Calculated properties

According to PBEsol, MgCdSeTe (010) (Cc, No. 9) (t_film = 8.8 Å) has a CBM depth below vacuum of 3.8 eV.
According to HSE12s, Zr4SnPN2 (11-20) (P-6m2, No. 187) (t_film = 5.0 Å) has a calculated energy band gap of 0.0 eV.
According to r2SCAN, the (10-10) surface of Rh2Au3Zn4 (P-3m1) (11.1 Å film) has a work function of 4.7 eV.
According to TM, BaAgGaGe2 (100) (I-4m2, No. 119) (t_film = 9.2 Å) has a calculated energy band gap of 0.0 eV.
According to HSE06, the point defect V_Nb (q = 0) (site 5 of 5) in HfNb11 (C2/m, No. 12) (36 atoms per supercell) has an average DOS within approximately ±0.4 eV of the Fermi level of 1.129 states/eV per atom.
At the PBEsol level, Ta2W4CN5 (P3m1, No. 156) shows a bulk modulus of 391 GPa.
At the BEEF-vdW level, the point defect Bi_Cu (site 1 of 2) in beta-Cu3V2O8 (1/6 substitution) (remark: not the ground state; doubtful: the moment doesn't fit the electron count, so bands are partly filled on this k-mesh) shows a calculated largest gap near E_F of 1.300 eV and a calculated HOMO-LUMO gap of 0.000 eV. In the lab, undoped Cu3V2O8 (P-1) shows a band gap of 2.18 eV (powder, diffuse reflectance).
According to r2SCAN, the point defect Co_Fe in Fe3Ga (Pm-3n, No. 223) (1/24 substitution) has an average DOS within approximately ±0.4 eV of the Fermi level of 0.554 states/eV per atom, a spin polarization near the Fermi level of -31.40 %, a net spin magnetization integrated over the cell of 60.08 μB and a largest local spin magnetic moment μ_spin of 2.776 μB.
At the PBEsol level, the (11-20) surface of Be2HgZnTe4 (P3m1) (10.4 Å film) shows a calculated E_g^dir of 1.437 eV.
According to LDA, the point defect Zr_Te (q = 0) (next to 4 Zr) in a sheet of ZrTe3 (32 atoms per supercell) (remark: doubtful) has a work function of 5.2 eV.
At the HSE06 level, Zn substituting for Co in Sc2Co3Pt (R-3m) (16.7% Zn) shows an average DOS within approximately ±0.4 eV of the Fermi level of 0.421 states/eV per atom, a spin polarization near the Fermi level of -3.60 %, a net spin magnetization integrated over the cell of 6.824 μB and a largest local spin magnetic moment μ_spin of 2.014 μB.
At the N12 level, the (101) surface of FeCo4Ga5 (P4/mmm) (11.1 Å film) shows a work function of 3.9 eV.
According to rVV10, the point defect I_S (site 1 of 3) in TaMoS3Se (Cm, No. 8) (1/18 substitution) has an energy of substitution of 0.7 eV.
According to r2SCAN, Sr7Ca3 (001) (P-1, No. 2) (t_film = 10.2 Å) has a mean NN distance of 4.123 angstrom, a film thickness (nucleus to nucleus) of 8.554 angstrom and a minimum atomic pair distance r_min of 4.055 angstrom.
At the MACE-MPA-0 (machine-learned potential) level, Cr substituting for Fe (site 2 of 4) in Fe13Ge3 (Pm-3m) (1 in 26) shows an energy of substitution of 0.3 eV.
According to MS0, the (010) surface of Sc2GaTe (Cmcm) (11.0 Å film) has an average DOS within approximately ±0.2 eV of the Fermi level of 0.788 states/eV per atom.
At the r2SCAN+rVV10 level, the point defect Lu_Pb in alpha-PbO (P4/nmm, No. 129) (1/16 substitution) shows a cell length a of 3.985 angstrom, a unit cell dimension c of 4.969 angstrom, a ⟨d⟩ from the doped site to its 4 NNs of 2.145 angstrom and a lattice volume change on a per-atom basis of -0.490 %.
At the HSE06 level, Mg2SnSiAs4 (I-4, No. 82) shows a density of 4.046 g/cm^3, a mean NN distance of 2.455 angstrom, a cell length a of 5.988 angstrom, a unit cell dimension c of 11.33 angstrom, an average distance between Si and its 4 nearest neighbours of 2.358 angstrom and an average distance between Sn and its 4 nearest neighbours of 2.610 angstrom.
According to r2SCAN, the point defect Cu_Bi (q = 0) (8-fold site) in CuTi2Bi3 (P-4m2, No. 115) (24 atoms per supercell) has an average DOS within approximately ±0.4 eV of the Fermi level of 0.770 states/eV per atom.
At the PBEsol level, Ti2Ir3Sn2 (11-20) (R3m, No. 160) (t_film = 6.6 Å) shows a work function of 4.4 eV.
At the r2SCAN level, Zr5FeZn4 (P4/mmm, No. 123) shows an E_form of -0.3 eV per atom.
According to MVS, Sr2InAs2 (100) (Cmc2_1, No. 36) (t_film = 4.3 Å) has an average DOS within approximately ±0.2 eV of the Fermi level of 0.939 states/eV per atom.
At the r2SCAN level, La6GeBi2Te3 (C2/m) shows a cell length a of 20.11 angstrom, a unit-cell edge length b of 4.600 angstrom and a unit cell dimension c of 9.268 angstrom.
At the vdW-DF2 level, MoPt5Cu4 (110) (P4/mmm, No. 123) (t_film = 3.9 Å) shows a work function of 5.6 eV.